compound, symmetry, system, functional, remark, result, measured
LaY₇O₁₂, C2/c, -, HSE06, -, formation enthalpy -3.68 eV per atom, -
MgCdSe2, I-42d, Se vacancy, the study of a defect in HSE06 (with r2SCAN+rVV10's lattice and size correction), -, donor level below the CBM (HSE06) 1.06 eV; HSE06 energy separation between the deepest anion vacancy level and the nearer band edge 1.06 eV, -
NiGa, P6/mmm, -, r2SCAN, -, bulk modulus 147 GPa, -
AcB3C3, Pm-3n, -, HSEsol, -, volume per atom 8.6 Å³ per atom, -
ordered Ge₀.₇₅Si₀.₂₅Te, R-3m, -, r2SCAN+rVV10, -, mass per unit volume 5.64 g cm⁻³; cohesive energy per atom 3.39 eV per atom; total DOS at the Fermi energy 0.064 per eV per atom, -
Y₂O₂Te, I4/mmm, -, r2SCAN+rVV10, -, mass per unit volume 5.91 g cm⁻³; decomposition energy (negative if stable) -128 meV per atom; cohesive energy per atom 6.68 eV per atom, -
Ti₂CuGa₅, P4/mmm, -, r2SCAN, -, mass per unit volume 7.16 g cm⁻³; decomposition energy (negative if stable) -11 meV per atom; cohesive energy per atom 3.84 eV per atom; total DOS at the Fermi energy 0.27 per eV per atom, -
Na₃Bi₂O₆, C2, -, r2SCAN, -, volume per atom 14.8 Å³ per atom, -
AlTaO4, C2/m, -, HSE06, -, calculated lowest direct bandgap 6.09 eV, -
Cs₂NaLaH₆, Fm-3m, -, "PBEsol, at the ground state's structure", -, estimated energy separation from the Ce³⁺ 5d state to the conduction band minimum 0.50 eV, -
Na3Co7O14, Cm, -, r2SCAN+U+rVV10, -, formation enthalpy -1.25 eV per atom, -
Sr7Cd4As4Te5, R-3m, -, r2SCAN+rVV10, -, mass per unit volume 5.35 g cm⁻³; decomposition energy (negative if stable) 14 meV per atom; cohesive energy per atom 3.57 eV per atom, -
Mg3Al4O9, P-1, -, HSE06, -, calculated lowest direct bandgap 6.80 eV; mass per unit volume 3.60 g cm⁻³; decomposition energy (negative if stable) 28 meV per atom, -
Ti₂TcAl(110), P4/mmm, -, r2SCAN, -, specific surface energy 2.30 J m⁻², -
GdIr₃Sn₂, P6mm, -, r2SCAN, the magnetic order is undecided, magnetic moment 0.00 μ_B/atom, -
brookite TiO₂(210), Pbca, on: cation, r2SCAN+U, -, "E_ads (H₂O, metal/metalloid ion site) -1.19 eV; E_ads (NH₃, metal/metalloid ion site) -1.28 eV; ΔΔE_ads(H₂O − NH₃) at a metal/metalloid ion site 0.09 eV", -
SrY4Si3O13, P-6, (10-12) surface, r2SCAN, -, specific surface energy 1.18 J m⁻², -
Ru₅ZnAl₇, I4mm, -, PBEsol, -, volume per atom 13.5 Å³ per atom, -
K₁₅Ga₇Al₈O₂₇(NH)(OH)F₃, P1, -, HSE06, -, calculated E_gap 4.48 eV, -
Ag₇Ga₆Te₁₃, C222₁, -, r2SCAN, -, shear modulus of elasticity 16 GPa; modulus of elasticity in tension 42 GPa, -
Fe₈AuAl(001), Pmma, slab: large, r2SCAN, -, F adsorption energy (r2SCAN) 0.56 eV, -
In2AlP3, Imm2, -, HSE06, -, formation enthalpy -0.46 eV per atom, -
Ca₂PdAu, Amm2, -, r2SCAN, -, volume per atom 24.3 Å³ per atom, -
Zn₂GeTe₄(01-14), P-3m1, -, r2SCAN+rVV10, -, specific surface energy 0.16 J m⁻², -
ZrNi₄Sn(100), F-43m, -, r2SCAN, -, specific surface energy 1.77 J m⁻², -
Rb2CdO2, Pbcn, (201) surface, r2SCAN+rVV10, perhaps lowered by a distortion, specific surface energy 0.56 J m⁻², -
Y₆Pd₁₆Si₇, Fm-3m, -, r2SCAN, -, mass per unit volume 8.40 g cm⁻³; decomposition energy (negative if stable) 54 meV per atom; cohesive energy per atom 5.15 eV per atom; total DOS at the Fermi energy 0.51 per eV per atom, -
As₂Te₃, Pnma, -, r2SCAN+D4, -, volume per atom 33.3 Å³ per atom, As2Te3 (C2/m): volume 28.45 Å³/atom (diffraction)
Y₄Ge₃, I-43d, -, r2SCAN+rVV10, -, bulk modulus 74 GPa, -
MoRu3, P63/mmc, -, r2SCAN, -, magnetic moment 0.00 μ_B/atom, -
Pd₃Te₂, Ibam, spin-unpolarized, r2SCAN, -, formation enthalpy -0.34 eV per atom, -
LaSnGe, Cmcm, -, r2SCAN, -, formation enthalpy -0.73 eV per atom, -